crystal & symmetry & system & experiment & functional & remark & highest optical phonon frequency at Γ [cm^-1] \\
\hline
MoHfN$_{2}$ & P$\bar{6}$m2 & under biaxial strain of -1% in the (0001) plane & - & DFT (r2SCAN) & without LO-TO splitting & 514 \\
half-Heusler niobium iron antimonide & - & - & - & DFT-PBE & without LO-TO splitting & 256 \\
RhNi2 & P-3m1 & - & - & MACE-MPA-0 (machine-learned potential) & without LO-TO splitting & 261 \\
HfSiC2 & P3m1 & - & - & PET-OMat-S (machine-learned potential) & without LO-TO splitting & 802 \\
AlGa$_{2}$Sb$_{3}$ & I$\bar{4}$m2 & - & - & DFT-PBE & without LO-TO splitting & 317 \\
YSc2N3 & P-3m1 & - & - & DFT-PBEsol & without LO-TO splitting & 613 \\
half-Heusler CoZrSb & - & - & - & DFT-PBEsol & without LO-TO splitting & 238 \\
TiMg$_{2}$SiO$_{6}$ & R3 & - & - & MACE-MPA-0 (machine-learned potential) & without LO-TO splitting & 718 \\
Ti$_{2}$CaSrO$_{6}$ & I$\bar{4}$2m & shear strain of +3% between the [100] and [001] directions & - & DFT-PBEsol & without LO-TO splitting & 817 \\
δ-SnAu & P6$_{3}$/mmc & - & - & DFT-PBEsol & without LO-TO splitting & 162 \\
Pd$_{2}$ThSi$_{2}$ & I4/mmm & under biaxial strain of +2.4% in the (001) plane & - & DFT-PBEsol & without LO-TO splitting & 418 \\
clausthalite (lead selenide) & - & - & zone-centre TO phonon 5.4 meV (far-infrared reflection) & DFT (r2SCAN) & without LO-TO splitting & 32 \\
Bi$_{2}$Se$_{2}$Te & - & two-dimensional structure, -2% in-plane biaxial strain & - & DFT (LDA) & without LO-TO splitting & 185 \\
CuPt-ordered Ga2PAs & R3m & - & - & DFT-PBE & without LO-TO splitting & 337 \\
Au5PdSn2 & Pmm2 & - & - & DFT (LDA) & without LO-TO splitting & 168 \\
Al$_{2}$InSb$_{2}$As & Imm2 & - & - & DFT-PBEsol & without LO-TO splitting & 335 \\
Ni$_{6}$PtPd & P4/mmm & - & - & PET-OMat-S (machine-learned potential) & without LO-TO splitting & 260 \\
MoAl & Cmmm & +4.5% uniaxial strain along [100], other dimensions held & - & DFT-PBEsol & without LO-TO splitting & 333 \\
ZrHfBa$_{2}$O$_{6}$ & P4/mmm & under uniaxial strain of +0.75% in the [001] direction & - & DFT-PBEsol & without LO-TO splitting & 701 \\
rock-salt aluminum nitride & - & under uniaxial strain of +1% in the [111] direction & AlN (F-43m): highest zone-centre phonon 646 cm⁻¹ (film, infrared spectroscopic ellipsometry) & SevenNet-l3i5 (machine-learned potential) & without LO-TO splitting & 374 \\
Mg4Ta2Se9 & P-3c1 & - & - & MACE-MPA-0 (machine-learned potential) & without LO-TO splitting & 236 \\
Cu$_{2}$Ag$_{2}$SeTe & P4mm & - & - & PET-OMAD-S (machine-learned potential) & without LO-TO splitting & 161 \\
CuAu-I-type Ga$_{2}$SbAs & - & under biaxial strain of +0.75% in the (100) plane & - & DFT (r2SCAN) & without LO-TO splitting & 242 \\
MgAc4HgGe2 & R-3m & - & - & PET-OMat-S (machine-learned potential) & without LO-TO splitting & 182 \\